First-principles data

| Crystal | Space group | Case | Functional | Remark | Result | experiment |
|---|---|---|---|---|---|---|
| magnesium cadmium zinc oxide (MgCdZn2O4) | P3m1, no. 156 | - | MACE-MPA-0 (machine-learned potential) | - | K0 108 GPa | - |
| Cu2O | Pn-3m | - | PBE0+D3(BJ) | - | calculated band-gap energy 2.85 eV | band gap 2.17 eV (0 K, direct) |
| rock-salt NaCl | Fm-3m | (001) surface, 8.4 Å film | SCAN | - | CBM depth below vacuum 1.17 eV | NaCl (rock salt, Fm-3m): electron affinity 0.5 eV (single crystal, from lowering of Na work function at Na colloids in NaCl, photoconductivity versus photoemission threshold) |
| SnCd2Se2Te | P-3m1, no. 164 | - | PBE+D3 | - | calculated band-gap energy 0.00 eV | - |
| chalcopyrite ZnSnP2 | I-42d | (110) surface, 4.0 Å film | rev-vdW-DF2 | - | CBM depth below vacuum 4.40 eV | ZnSnP2 (chalcopyrite, I-42d): electron affinity 4.25 eV |
| indium aluminum gallium telluride (In5AlGa2Te8) | C2, no. 5 | - | LDA | - | enthalpy of formation -0.22 eV atom⁻¹ | - |
| Al4P3As | R3m, no. 160 | substitutional Sb impurity at the As site, 1 in 4 | PBEsol | - | lattice parameter a 3.928 Å; unit cell dimension c 38.51 Å; mean dopant-site bond length (CN = 4) 2.561 Å; volumetric strain based on volume per atom 1.563 % | - |
| HfIr3 | Pm-3m | (111) surface, 4.5 Å film | r²SCAN | doubtful: it includes the strain energy of another functional's geometry | γ_surf 2.55 J/m² | - |
| rock-salt RbF | Fm-3m, no. 225 | neutral Rb vacancy defect, 32-atom cell | PBEsol | - | mean outward NN displacement Δr around the defect 0.181 Å; maximum change in position of a host atom 0.203 Å | - |
| titanium gallium arsenide (Ti2GaAs3) | P-6m2, no. 187 | substitutional Cd impurity at the Ga site, 1 in 4 | MACE-MPA-0 (machine-learned potential) | - | substitution energy 0.13 eV | - |
| Pb2SSe(110) slab | P4mm, no. 99 | 15.3 Å film | PBE | - | calculated band-gap energy 0.79 eV | bulk PbS0.5Se0.5 (alloy, Fm-3m): band gap 0.33 eV (300 K) |
| GeSi2N4 | P21/m, no. 11 | - | PET-MAD-S 1.6 (machine-learned potential) | - | average volume per atom 11.0 A^3/atom | - |
| InGa4P3As2(010) slab | Cm, no. 8 | 4.0 Å film | LDA | - | CBM depth below vacuum 3.86 eV | - |
| niobium molybdenum rhenium sulfide (NbMoReS6) | Cm, no. 8 | isolated sheet, 2 layers | r²SCAN+D3(BJ) | - | calculated lowest direct band-gap energy E_dir 1.289 eV | - |
| SnGeSeTe | Pmc21, no. 26 | - | rev-vdW-DF2 | - | calculated lowest direct band-gap energy E_dir 0.611 eV | - |
| TaNbP2O10 | P4mm, no. 99 | neutral O vacancy defect (site 3 of 4), 28-atom cell | PBE | - | maximum change in position of a host atom 0.231 Å | - |